Simulation summary

- Ge3Si5 (Cm, no. 8): DFT-PBE hole mass (harmonic mean over directions) 0.168 m_e
- praseodymium sesquioxide (Pr2O3) (P-3m1, no. 164), [1-100] axis strained uniaxially by +3%: DFT-PBEsol net moment 0.80 μB per atom
- CoFe2Pt (Pmmm, no. 47), keeping the Fe2PtPd lattice: DFT-r2SCAN net moment 2.06 μB per atom
- ClCuPSb (P3m1, no. 156), ε_biax = -0.75% in the (0001) plane: DFT (LDA) energy relative to the unstrained cell 0.748 meV/atom, mean in-plane stress, positive in tension -0.751 GPa
- IrNi2PdSi4 (Pm, no. 6): PET-OMat-S (machine-learned potential) bulk modulus 168 GPa
- MgO8W2Zn (P2, no. 3), ε_biax = +1% in the (001) plane: DFT-PBE hole mass (harmonic mean over directions) 2.401 m_e, energy relative to the unstrained cell 1.309 meV/atom, mean in-plane stress, positive in tension 2.040 GPa
- TaMnZn (Ama2): DFT-PBE volume 14.1 Å³ per atom
- In2TeSe, sheet, +0.75% biaxial strain in its plane: r2SCAN+SOC lowest optical phonon at the zone centre (negative if imaginary) 35.37 cm⁻¹
- CoFe4 (Fmmm, no. 69): DFT-PBEsol volume 10.9 Å³ per atom
- NbO8TiV2 (C2/m, no. 12): SCAN net moment 0.25 μB per atom
- WMn2Sn (Fm-3m), +3.6% biaxial strain in the (001) plane, other dimensions held: DFT-PBE calculated band gap 0.00 eV
- IrCo3GeSi3 (R3), at 5 GPa: DFT-PBEsol volume 11.4 Å³ per atom
- HfTi3Si4 (Pmmm): PET-OMat-S (machine-learned potential) volume 15.5 Å³ per atom
- hexagonal boron nitride, [0001] axis strained uniaxially by -1.5%: rev-vdW-DF2 lattice constant a 2.510 Å, lattice constant c 6.449 Å, density 2.342 g/cm³, mean distance to the nearest neighbour 1.449 Å, shortest distance from N to its first shell of neighbours 1.449 Å, longest distance from N to its first shell of neighbours 1.449 Å [experimental value: unstrained BN (hexagonal layered (h-BN), P63/mmc): a = 2.504, c = 6.658 Å (powder, 300 K, x-ray diffraction); unstrained BN (hexagonal, P63/mmc): density 2.27 g/cm³ (theoretical density)]
- PbSe2Ta (P-6m2, no. 187): DFT-PBE density of states within about 0.2 eV of the Fermi level 0.362 states/eV per atom, mean Fermi velocity 5.154 10⁵ m/s
- Sc4InN5 (C2/m), +2% biaxial strain in the (001) plane: DFT-r2SCAN hole mass (harmonic mean over directions) 0.561 m_e, mean in-plane stress, positive in tension 7.787 GPa